{"formula": "27R-SiC", "sg": "R3m", "case": "+3% uniaxial strain along [1-100], other dimensions held", "xc": "DFT (PBEsol)", "calculated Eg^dir [eV]": 2.994, "observed": "unstrained SiC (3C, F-43m): smallest direct gap = 6.0 eV (298 K)"}
{"formula": "Cu2Al2SeS3", "sg": "C2", "case": "uniaxially strained by -1% along [010]", "xc": "DFT (PBEsol)", "calculated Eg^dir [eV]": 1.511}
{"formula": "ZrSi2O6", "sg": "P-31m", "xc": "DFT (PBEsol)", "calculated Eg^dir [eV]": 3.915}
{"formula": "InB3N4", "sg": "P-43m", "case": "+2% biaxial strain in the (111) plane, other dimensions held", "xc": "RS-DDH", "calculated Eg^dir [eV]": 4.678}
{"formula": "Al2B3N5", "sg": "R3m", "case": "at 20 GPa", "xc": "LAK", "calculated Eg^dir [eV]": 4.700}
{"formula": "CaCdBr2", "sg": "R-3m", "xc": "hybrid DFT (HSE06)", "calculated Eg^dir [eV]": 2.608, "orientationally averaged effective hole mass (harmonic average) [m0]": 0.710, "single-crystal elastic constant C11 [GPa]": 18.89, "single-crystal elastic constant C12 [GPa]": 3.78, "single-crystal elastic constant C13 [GPa]": 0.26, "single-crystal elastic constant C33 [GPa]": 1.84}
{"formula": "CsK2ScP2O8", "sg": "P-3m1", "xc": "HSEsol", "calculated Eg^dir [eV]": 6.389}
{"formula": "In5SnSb3Te", "sg": "P1", "case": "-3.6% uniaxial strain along [010], other dimensions held", "xc": "hybrid DFT (HSE06)", "calculated Eg^dir [eV]": 0.353}
{"formula": "LiTaPtHg", "sg": "F-43m", "case": "at the lattice parameters of LiTaPtZn", "xc": "DFT (PBEsol)", "calculated Eg^dir [eV]": 1.371}
{"formula": "AlB2PAs2", "sg": "Imm2", "case": "under 10 GPa pressure", "xc": "r2SCAN50", "calculated Eg^dir [eV]": 4.189}
{"formula": "In2GaAl3Sb6", "sg": "C222", "xc": "hybrid DFT (HSE06)", "calculated Eg^dir [eV]": 1.205}
{"formula": "SnSi3", "sg": "P3m1", "case": "(0001)-plane biaxial strain: -0.75%", "xc": "hybrid DFT (HSE06)", "calculated Eg^dir [eV]": 0.790}
{"formula": "chalcopyrite copper aluminum sulfide", "sg": "I-42d", "case": "uniaxially strained by +3% along [001]", "xc": "DFT (PBEsol)", "calculated Eg^dir [eV]": 1.712, "observed": "unstrained CuAlS2 (chalcopyrite, I-42d): band gap = 3.5 eV (298 K)"}
{"formula": "RbCsSc2S4", "sg": "P-6m2", "xc": "hybrid DFT (HSE06)", "calculated Eg^dir [eV]": 3.610}
{"formula": "chalcopyrite silver indium diselenide", "sg": "I-42d", "xc": "hybrid DFT (HSE06)", "calculated Eg^dir [eV]": 0.945, "observed": "band gap = 1.22 eV (single crystal, 295 K, optical absorption edge)"}
{"formula": "SiGe", "sg": "P-6m2", "xc": "DFT (PBEsol)", "calculated Eg^dir [eV]": 0.463}
{"formula": "TiPtSi", "sg": "F-43m", "xc": "LDA (VWN)", "calculated Eg^dir [eV]": 1.663}
{"formula": "fluorite calcium fluoride", "xc": "hybrid DFT (HSE06)", "calculated Eg^dir [eV]": 9.719, "observed": "smallest direct gap = 12.1 eV (far-UV reflectance)"}
{"formula": "Ir2SbAsSe2", "sg": "P21", "case": "uniaxially strained by -2.25% along [001]", "xc": "WC", "calculated Eg^dir [eV]": 1.369}
{"formula": "ScAs3Se4Te2", "sg": "Cm", "xc": "HSEsol+SOC", "calculated Eg^dir [eV]": 0.757}
{"formula": "Ag2CuTaTe4", "sg": "P-42m", "case": "under 3 GPa pressure", "xc": "DFT (r2SCAN)", "calculated Eg^dir [eV]": 1.749}
{"formula": "MgSnHg2S4", "sg": "I-42m", "xc": "hybrid DFT (HSE06)", "calculated Eg^dir [eV]": 2.131}
{"formula": "Li2InGaSe4", "sg": "I-4", "xc": "hybrid DFT (HSE06)", "calculated Eg^dir [eV]": 2.852}
{"formula": "M'-yttrium tantalate", "sg": "P2/c", "case": "(010)-plane biaxial strain: -1.5%", "xc": "hybrid DFT (HSE06)", "calculated Eg^dir [eV]": 6.124, "observed": "unstrained YTaO4 (C2/c): band gap = 5.0 eV (transmittance)"}
{"formula": "α-tetrafluoromethane", "case": "under 4 GPa pressure", "xc": "rVV10", "calculated Eg^dir [eV]": 9.605}
{"formula": "ZnCd3Te3Se", "sg": "R3m", "xc": "PBEsol0", "calculated Eg^dir [eV]": 1.997}
{"formula": "Cu2ZnSnS3Se", "sg": "P1", "case": "uniaxially strained by +1% along [010]", "xc": "GW (G₀W₀@HSE06)", "calculated Eg^dir [eV]": 1.000}
{"formula": "Na2AgCl3", "sg": "Immm", "case": "(001)-plane biaxial strain: -1%", "xc": "DFT (r2SCAN)", "calculated Eg^dir [eV]": 3.649}
{"formula": "Lu2AlGaN4", "sg": "C2/m", "xc": "hybrid DFT (HSE06)", "calculated Eg^dir [eV]": 2.867}
{"formula": "Ga4P3As", "sg": "P3m1", "case": "(11-20)-plane biaxial strain: +0.5%", "xc": "r2SCAN+D4", "calculated Eg^dir [eV]": 1.375}
{"formula": "BeZn3Se4", "sg": "I-42m", "xc": "LAK", "calculated Eg^dir [eV]": 2.889}
{"formula": "Ag2HgSiSSe3", "sg": "Cm", "xc": "DD-RSH-CAM", "calculated Eg^dir [eV]": 1.429}